DFT results

At the PBEsol level, PbCdSeTe [Amm2] (external pressure of 2 GPa) shows a unit-cell edge length a of 5.815 Å, a b of 6.066 Å, a length of lattice vector c of 6.222 Å, a theoretical density of 7.963 g cm⁻³, a mean nearest-neighbour distance of 2.823 Å and a distance from lead to the closest atom in its first coordination shell of 2.911 Å.
According to PET-OMat-S (machine-learned potential), cubic GaSb (under uniaxial strain of -0.8% in the [001] direction) has a strain energy E$_{s}$ of 0.297 meV atom⁻¹ and a uniaxial stress σ (positive in tension) of -0.407 GPa.
According to SevenNet-l3i5 (machine-learned potential), Cd2InGaO5 [P63/mmc] has a G$_{Hill}$ of 29.38 GPa, a Young's modulus E in the Hill approximation of 81.96 GPa, an elastic stiffness constant C$_{11}$ of 163.7 GPa, an elastic stiffness constant C$_{12}$ of 105.4 GPa, an elastic stiffness constant C$_{13}$ of 105.3 GPa and an elastic stiffness constant C$_{33}$ of 223.1 GPa.
At the PBEsol level, a 2D sheet of NiO$_{8}$Cl$_{2}$ shows a valence band maximum below the vacuum level of 7.7 eV.
According to LDA, ScAl$_{2}$B$_{5}$P$_{8}$ [Cm] has a hole effective mass (harmonic mean over directions) of 0.339 mₑ.
At the SevenNet-l3i5 (machine-learned potential) level, chalcopyrite LiInSe2 [I-42d] shows a V/N of 27 Å3/atom.
At the rev-vdW-DF2 level, ordered WS$_{1.5}$Te$_{0.5}$ [P3m1] (+1% [1$\bar{1}$00] uniaxial strain, lateral dimensions fixed) shows a theoretical VBM–CBM gap of 0.4 eV.
At the optB86b-vdW level, ordered Hf$_{0.5}$Ti$_{0.5}$C [Cmmm] shows an E$_{form}$ of -0.1 eV per atom.
According to r2SCAN, GaAlNP [Pmm2] (remark: doubtful) has a D(E) averaged from about 0.2 eV below to about 0.2 eV above E$_{F}$ of 0.016 states/eV per atom.
According to PBE+U, Sr2EuAu8Sn3 [Pnnm] has an E$_{form}$ of -0.6 eV per atom.
According to PBEsol, TiNbSiGe [Pmm2] (+2% (001) biaxial strain, out-of-plane dimension fixed) has a D(E) averaged from about 0.2 eV below to about 0.2 eV above E$_{F}$ of 0.576 states/eV per atom, a strain energy E$_{s}$ of 15.12 meV atom⁻¹ and a mean in-plane stress (negative in compression) of 7.573 GPa.
At the revPBE level, InGaPAs [Cm] shows a theoretical VBM–CBM gap of 0.5 eV.
According to RPBE, ordered CdSe$_{0.25}$Te$_{0.75}$ [P3m1] ((0001) biaxial strain, ε = -1%) has a theoretical VBM–CBM gap of 0.4 eV.
At the LDA (VWN) level, Ta$_{2}$PtCu [P4/mmm] shows a D(E) averaged from about 0.2 eV below to about 0.2 eV above E$_{F}$ of 0.925 states/eV per atom.
At the PBE level, In2HfZrSi2 [P-3m1] (at 8 GPa) shows a (V − V$_{0}$)/V$_{0}$ of -6.779 %.
According to r2SCAN, YGaO3 [R32] has a lowest optical phonon frequency at Γ (imaginary shown as negative) of 129.5 cm-1.
At the PBE level, GdCo4B4 [P42/nmc] (+2.4% uniaxial strain along [110]) shows a mean transverse strain ε$_{trans}$ of -0.574 %.
At the PBE level, CuPt-ordered InSb$_{0.5}$As$_{0.5}$ [R3m] shows a theoretical VBM–CBM gap of 0.0 eV. Measurements on InSb0.5As0.5 (alloy, zinc blende, F-43m) find a band gap of 0.11 eV (film, 5 K, magneto-infrared transmission).
At the PBEsol+D3 level, a sheet of GeSnI4 (-0.75% biaxial strain in its plane) shows a CBM effective mass of 0.26 mₑ.
According to HSE06@PBE, CdZn5O6 [P3m1] (+1% biaxial strain in the (0001) plane, other dimensions held) has a theoretical VBM–CBM gap of 1.7 eV.
According to rSCAN, NiO [F$\bar{4}$3m] (remark: doubtful) has a V/N of 11 Å3/atom. Measurements on NiO (Fm-3m) find a volume of 9.11 Å³/atom (diffraction).
At the PBE+D3(BJ) level, MoReS$_{4}$ [Cm] ((100) biaxial strain, ε = +0.5%) shows a unit-cell edge length a of 12.11 Å, a b of 3.134 Å, a length of lattice vector c of 5.488 Å, a theoretical density of 6.621 g cm⁻³, a mean nearest-neighbour distance of 2.387 Å and a distance from molybdenum to the closest atom in its first coordination shell of 2.399 Å.
According to PET-OMAD-S (machine-learned potential), Pb$_{3}$CdTe$_{4}$ [Imma] ((100) biaxial strain, ε = -1.6%) has a strain energy E$_{s}$ of 6.489 meV atom⁻¹ and a mean in-plane stress (negative in compression) of -2.141 GPa.
According to PBEsol, PbMgSSe [R3m] has a CBM effective mass of 0.27 mₑ.
According to HSE06@PBE, InAlGa2S6 [Cm] has a theoretical minimum direct band gap of 2.631 eV.
At the PBEsol level, Cs$_{4}$MnAs$_{2}$Cl$_{12}$ [R$\bar{3}$m] shows a V/N of 29 Å3/atom.
According to r2SCAN, Hf$_{2}$Nb$_{3}$C$_{5}$ [R$\bar{3}$m] has an E$_{form}$ of -0.9 eV per atom.
At the LDA level, DyY [P$\bar{6}$m2] (under uniaxial strain of +1.6% in the [0001] direction) shows a magnetization M of 2.3 μB per atom.
At the HSE06@PBE level, ZrSnSSe$_{3}$ [P3m1] ((0001) biaxial strain, ε = +1%) shows a theoretical minimum direct band gap of 1.810 eV.
According to PBE, Ta$_{2}$Ag [I4/mcm] has a theoretical density of 14.23 g cm⁻³, a mean nearest-neighbour distance of 2.679 Å, a unit-cell edge length a of 6.561 Å, a length of lattice vector c of 5.095 Å and a mean bond length between the Ag site and its 10 nearest neighbours of 2.758 Å.
At the PBE+D3(BJ) level, cubic RuSe$_{2}$ shows a bulk modulus of 153 GPa.
At the PET-OMat-S (machine-learned potential) level, Hf3Ti2Ge3 [P63/mcm] shows an elastic stiffness constant C$_{44}$ of 73.05 GPa.